Pb2MoO5 [C2/m]
functional: G0W0 with spin-orbit coupling
theoretical band gap Eg: 4.3 eV
lab value: band gap = 4.25 eV (single crystal, optical absorption edge)

Cu2SnBr6 [R-3]
functional: r2SCAN+rVV10
E_form: -0.6 eV per atom

rhombohedral LuBi₃O₆ [R3̄, no. 148]
functional: derived from HSE06, and from the study of self-trapping (r2SCAN, with the carrier's self-interaction removed), with any spin-orbit correction
theoretical Eg (incl. any SOC shift) − STH level depth: 1.97 eV

rhombohedral TiTa₄S₁₀ [R3m, no. 160]
functional: r²SCAN
theoretical band gap Eg: 0.0 eV
lab value: Ti0.2Ta0.8S2 (alloy): band gap = 0 eV (a metal, no gap)

monoclinic LaSbS₃ [P2₁/c, no. 14], neutral V_Sb
functional: r2SCAN+rVV10
M_tot(with vacancy) − M_tot(pristine): 0.00 μ_B

tetragonal ZnIn₂GeP₄(110) surface [I4̄2m, no. 121]
functional: r²SCAN
specific surface energy: 0.8 J/m^2

Sc6Zr2O [P-3m1]
functional: r²SCAN
atomic volume: 21 Å^3/atom

cubic Y₄MgGa₁₂ [Im3̄m, no. 229]
functional: r2SCAN+rVV10, quasi-harmonic to first order
αV/3 at room temperature (r2SCAN): 15.5 ppm/°C
average linear thermal expansion coefficient from 300 to 1000 K calculated with r2SCAN: 16.1 ppm/°C
r2SCAN Grüneisen parameter γ at room temperature: 1.69
r2SCAN thermal pressure coefficient at room temperature: 3.52 MPa/K

tetragonal Fe₃Co₄ [I4/mmm, no. 139]
functional: r²SCAN
E_form: -0.1 eV per atom

orthorhombic TaTe₃ [Cmcm, no. 63]
functional: r2SCAN+D4
theoretical density: 8.61 g/cm^3
signed distance to the hull of all other phases (positive above): 20 meV per atom
total DOS at the Fermi energy: 0.43 per eV per atom

tetragonal MnAl₂ [I4/mmm, no. 139]
functional: r²SCAN
modulus of elasticity: 147 GPa

Hf2Ni3Al5 [Cmc21], (041) surface, no spin
functional: r²SCAN
specific surface energy: 2.0 J/m^2

tetragonal HgIn₂SiAs₄ [I4̄2m, no. 121]
functional: the study of doping limits (r2SCAN, against HSE06's band edges)
n-type doping limit (E_CBM − EF): -0.551 eV
lowest Fermi level attainable by p-type doping, referenced to the VBM: 0.37 eV

Mg16CuC24 [C2], no spin
functional: r²SCAN
E_form: 0.2 eV per atom

tetragonal ordered MgSe₀.₂S₀.₈(114) surface [I4/mmm, no. 139]
functional: r2SCAN+rVV10
specific surface energy: 0.8 J/m^2

Cu4BiP10 [R3m], (11-20) surface
functional: r²SCAN
specific surface energy: 0.6 J/m^2

orthorhombic ZrIrZn [Pnma, no. 62]
functional: r²SCAN
modulus of elasticity in shear: 27 GPa
modulus of elasticity: 77 GPa

orthorhombic K₂Pt₂Sn [Immm, no. 71], neutral V_Sn, μ_Sn at the Sn-rich limit
functional: r2SCAN+rVV10
defect formation energy: 2.3 eV

orthorhombic WCr [Cmmm, no. 65]
functional: r²SCAN
E_form: 0.2 eV per atom

L12 Pd₃Au(110) surface
functional: RPBE
work function Φ: 4.8 eV

LaLu7Bi8O32 [I4]
functional: B3LYP
theoretical density: 9.26 g/cm^3
signed distance to the hull of all other phases (positive above): 64 meV per atom

monoclinic Hf₆N₅ [C2/m, no. 12]
functional: r2SCAN+rVV10
theoretical density: 13.76 g/cm^3
signed distance to the hull of all other phases (positive above): 38 meV per atom
atomization energy per atom: 7.65 eV per atom
total DOS at the Fermi energy: 0.33 per eV per atom

rhombohedral ordered Hg₀.₂Cd₀.₈S [R3m, no. 160]
functional: HSE06+D3
theoretical band gap Eg: 1.6 eV

rhombohedral La₄Bi₃Te [R3̄m, no. 166]
functional: r2SCAN+rVV10
E_form: -1.5 eV per atom

Cu2MgSnSe4 [I-4], (110) surface
functional: r²SCAN
specific surface energy: 0.8 J/m^2

LuAlO₃ perovskite
functional: derived from a search for surface states (r2SCAN)
remark: may differ on a face or cut of like energy
surface band gap as a percentage of the bulk gap at the semi-local level: 59 %

cubic PtSi₂(111) surface [Fm3̄m, no. 225]
functional: RPBE
DFT (RPBE) adsorption energy for H*: -0.26 eV
RPBE-calculated adsorption energy E_ads for CO: -0.13 eV
ΔE(*H) − ΔE(*CO) (GGA-RPBE): -0.13 eV

orthorhombic Na₃Au₂Sn [Fmm2, no. 42]
functional: r²SCAN
equilibrium crystal shape (ECS) elongation: 1.13
flatness of the crystal's equilibrium form: 1.184
Wulff area fraction of the main facet family: 43 %
area-weighted mean surface energy from the Wulff construction: 0.40 J/m^2
formation energy at a particle size of 5 nm: -0.262 eV per atom
equilibrium morphology sphericity: 0.94

trigonal Ge₂Se₃ [P3̄1m, no. 162]
functional: optB86b-vdW
E_form: -0.2 eV per atom

Sc3Rh4Ga [R-3m], (0001) surface
functional: r²SCAN
specific surface energy: 2.0 J/m^2

Ag2TeO3 [P21/c]
functional: HSEsol
atomic volume: 15 Å^3/atom
lab value: volume = 15.13 Å³/atom (diffraction)

rhombohedral TlBiO₃ [R3c, no. 161]
functional: G0W0 with spin-orbit coupling
theoretical band gap Eg: 2.4 eV